Computed values

C₅NbSi₂Ti₂ (space group P3m1, No. 156) by hybrid DFT (HSE06) → mean density of states in a window of roughly ±0.4 eV centred on E_F 0.267 states/eV per atom
(001)-oriented IrRu₅Ti₆ surface (space group Immm, No. 71), 6.5 Å film by hybrid DFT (HSE06) (remark: doubtful: it includes the strain energy of another functional's geometry) → specific surface energy 2.97 J/m2
anti-CdCl2-type Cs₂O by DFT (LDA) → volume 29.8 A^3/atom [experimental value: volume 33.10 Å³/atom (diffraction)]
AgSbTe2 (space group I41/amd), Pb substituting for Sb, 1 in 8 by PET-OMat-S (machine-learned potential) (remark: doubtful) → ΔE_sub -0.50 eV